KY(TeO3)2 (Pnma): calculated and measured properties

Volume. Calculations give 16.85 Å³/atom with r2SCAN+rVV10, 17.08 Å³/atom with HSEsol, 17.61 Å³/atom with DFT (r2SCAN), 17.25 Å³/atom with rev-vdW-DF2, 17.4 Å³/atom with r2SCAN0, 17.53 Å³/atom with MS2, 18.91 Å³/atom with BEEF-vdW, 17.07 Å³/atom with DFT (PBEsol), 15.81 Å³/atom with DFT-LDA, 18.14 Å³/atom with PBE0, 18 Å³/atom with LAK, 17.36 Å³/atom with SCAN, 18.75 Å³/atom with DFT (PBE) and 18.21 Å³/atom with hybrid DFT (HSE06). In the lab it is 17.39 Å³/atom (298 K, diffraction).